Calculated properties

crystal & space group & system & functional & remark & result & expt. \\
\hline
CaAgZn$_4$ & F-43m & neutral zinc monovacancy, 24-atom supercell & PBEsol & doubtful & DOS near E$_F$ (about ±0.4 eV) 0.351 states/eV per atom & - \\
Ba2Mg6Ge3 & P31m & neutral N interstitial, 33-atom cell & r2SCAN+rVV10 & - & DOS near E$_F$ (about ±0.4 eV) 0.340 states/eV per atom & - \\
Co$_2$FeAl & I4/mmm & - & vdW-DF-cx & - & DOS near E$_F$ (about ±0.4 eV) 0.494 states/eV per atom; near-E$_F$ spin polarization -11.31 %; largest atomic spin magnetic moment 2.700 μ_B & CoFe0.5Al0.5 (Pm-3m): ordered moment = 2.68 μB (film, 10 nm, for Fe, 300 K, XMCD sum rules) \\
Hf$_5$Si$_4$ & P6$_3$/mcm & - & r2SCAN+SOC & - & DOS near E$_F$ (about ±0.4 eV) 0.419 states/eV per atom & - \\
Nb8Cu3NiAl12 & R-3m & - & PBEsol & - & DOS near E$_F$ (about ±0.4 eV) 0.455 states/eV per atom; ΔE$_{mix}$ vs. R-3m Nb$_2$CuAl$_3$ and R-3m Nb$_2$NiAl$_3$ 0.358 meV per atom & - \\
Ba2AgAuSb2 & P-6m2 & Sn substituting for Sb (next to 3 Ag), 1 in 8 & HSEsol & - & DOS near E$_F$ (about ±0.4 eV) 0.175 states/eV per atom & - \\
ZrTaV$_2$Ge$_2$ & P4mm & hafnium-for-zirconium substitution, 1/4 substitution & rVV10 & - & DOS near E$_F$ (about ±0.4 eV) 0.503 states/eV per atom & - \\
L12 PdCu$_3$ & - & - & rVV10 & - & DOS near E$_F$ (about ±0.4 eV) 0.398 states/eV per atom & - \\